{"compound": "MgSc2Fe", "space_group": "P4/mmm", "system": "(110) surface, 8.8 Å film", "method": "HSE06 hybrid DFT", "computed energy band gap [eV]": 0.0}
{"compound": "Zr2Se", "space_group": "Cmcm", "method": "GFN1-xTB (tight binding)", "computed energy band gap [eV]": 0.0}
{"compound": "Ga2Al2PSb3(010) slab", "space_group": "Cm", "system": "t_film = 4.2 Å", "method": "DFT (PBEsol)", "computed energy band gap [eV]": 1.4}
{"compound": "Sc2Pt2Ga(100) slab", "space_group": "Immm", "system": "t_film = 8.5 Å", "method": "HISS+SOC", "computed energy band gap [eV]": 0.0}
{"compound": "MgSc2Hf(10-10) slab", "space_group": "R-3m", "system": "t_film = 3.7 Å", "method": "DFT (PBEsol)", "computed energy band gap [eV]": 0.0}
{"compound": "TiW3N4", "space_group": "Imm2", "system": "(100) surface, 4.3 Å film", "method": "HSE06 hybrid DFT", "computed energy band gap [eV]": 0.0}
{"compound": "MgZn2WN4(100) slab", "space_group": "I-42m", "system": "t_film = 7.0 Å", "method": "HISS", "computed energy band gap [eV]": 1.5}
{"compound": "MgPdAuZn", "system": "(110)-cut slab, thickness ≈ 13 Å, Ag substituted for the outermost Au", "method": "HSE06 hybrid DFT", "computed energy band gap [eV]": 0.0}
{"compound": "Mg2AgGaSe4(100) slab", "space_group": "I-42m", "system": "t_film = 11.9 Å", "method": "DFT (PBEsol)", "computed energy band gap [eV]": 1.0}
{"compound": "K3OBr(100) slab", "space_group": "P4/mbm", "system": "t_film = 14.5 Å", "method": "HISS", "computed energy band gap [eV]": 2.0}
{"compound": "K5AuP2(11-20) slab", "space_group": "R-3m", "system": "t_film = 13.9 Å", "method": "HSE06 hybrid DFT", "computed energy band gap [eV]": 0.6}
{"compound": "GeS", "space_group": "P3m1", "system": "sheet, 2 layers", "method": "HSEsol", "computed energy band gap [eV]": 1.9, "expt.": "GeS (Pnma): band gap = 1.6 eV (nanostructure, 60 layers, absorption edge)"}